Q: What does DFT-LDA give for PbAl₂O₄ [#182]?
A: The V/N is 13.6 A^3/atom.
As measured, PbAl2O4 (P1) has a volume of 14.14 Å³/atom (diffraction).

Task: estimate the r2SCAN+D3(BJ) result for BaYF₅ [#123].
Answer: V/N 14.0 A^3/atom

Q: What does B3PW91 give for MgSnPAs [#9]?
A: The V/N is 26.4 A^3/atom.

Task: estimate the vdW-DF3-opt1 result for Nb₂Pb [#139].
Answer: V/N 19.5 A^3/atom

Q: What does GGA-PBEsol give for NaBiOTe [#129]?
A: The V/N is 22.1 A^3/atom.

Task: estimate the PET-MAD-S 1.6 (machine-learned potential) result for LaYGeSe [#160].
Answer: V/N 27.6 A^3/atom

Q: What does GGA-PBEsol give for Cd₄PbSTe₄ [#160]?
A: The V/N is 34.0 A^3/atom.

Q: What does DFT-LDA give for Au₂Sn [#140]?
A: The V/N is 20.4 A^3/atom.

Q: What does revTPSS give for Ba2Al4Si3Ge [P-4m2]?
A: The V/N is 21.7 A^3/atom.

Task: estimate the MACE-MPA-0 (machine-learned potential) result for CdSnGeO₄ [#26] (remark: doubtful: it relaxed to a cell whose proportions differ from the given one's by over 8%).
Answer: V/N 13.7 A^3/atom

Q: What does HSE give for MgCu₂SnTe₄ [#121]?
A: The V/N is 30.2 A^3/atom.

Q: What does SevenNet-l3i5+D3(BJ) (machine-learned potential) give for MgCd3Hg2S6 [P3m1] (-0.8% uniaxial strain along [11-20])?
A: The V/N is 25.0 A^3/atom.

Q: What does HSE give for MgLaScIn [F-43m]?
A: The V/N is 26.5 A^3/atom.

Q: What does GGA-PBEsol give for InGa2As2Sb [P3m1]?
A: The V/N is 26.5 A^3/atom.

Task: estimate the DFT-LDA result for Ti₂V₂CN [#44].
Answer: V/N 11.5 A^3/atom

Q: What does r²SCAN give for Cs2AcLaSeS3 [Pm]?
A: The V/N is 35.0 A^3/atom.